* AlGaRu2 [Fm-3m, No. 225]: SOGGA (remark: without LO-TO splitting) highest zone-center phonon 333 cm⁻¹
* MnO [R3m, No. 160]: rigid-ion Morse (force field) (remark: doubtful: it relaxed to a cell whose proportions differ from the given one's by over 8%) volume 14 Å³ per atom; vs expt.: MnO (Fm-3m): volume = 11.02 Å³/atom (diffraction)
* Mo3N5W2 [P-6m2, No. 187]: LDA (VWN) density of states within about 0.2 eV of the Fermi level 0.558 states/eV per atom
* CoIrW [Imm2, No. 44]: DFT-r2SCAN lowest optical phonon at the zone centre (negative if imaginary) 124.8 cm⁻¹
* AuMgTa2 [P4/mmm, No. 123]: rSCAN density of states within about 0.2 eV of the Fermi level 0.669 states/eV per atom, mean Fermi velocity 4.947 10⁵ m/s
* AlNbNiRu [I-4m2, No. 119], at 6 GPa: HSE03+SOC density of states within about 0.2 eV of the Fermi level 0.189 states/eV per atom, mean Fermi velocity 2.702 10⁵ m/s
* MoN2NbTi2 [Imm2, No. 44], on the lattice of Ti2VMoN2: HISS density of states within about 0.2 eV of the Fermi level 0.317 states/eV per atom
* Mo5Sc [C2/m, No. 12], -1.5% biaxial strain in the (001) plane: HSEsol computed band gap 0.0 eV